DFT results

DFT (r2SCAN) run on In5P2Sb3 (space group R3m) finished: wavenumber of the lowest-lying optical phonon at the Brillouin zone centre (negative if imaginary) = 27.73 cm-1, phonon thermal conductivity perpendicular to the c-axis at 300 K = 10.76 W/(m K)
PET-MAD-S 1.6 (machine-learned potential) run on ZnGeAsSb (space group Cc, monoclinic) (remark: without LO-TO splitting) finished: top zone-centre optical mode = 253 cm-1
DFT (r2SCAN) run on ScIn2N3 (space group P-3m1, trigonal), -0.5% (0001) biaxial strain finished: theoretical minimum direct energy gap = 1.644 eV
hybrid DFT (HSE06) run on ordered GaP0.8As0.2 (space group R3m, rhombohedral), fixed Ga5P4Sb cell finished: theoretical VBM–CBM gap = 1.78 eV; vs observed: unstrained GaP0.8As0.2 (alloy, F-43m): band gap = 2.2 eV (300 K)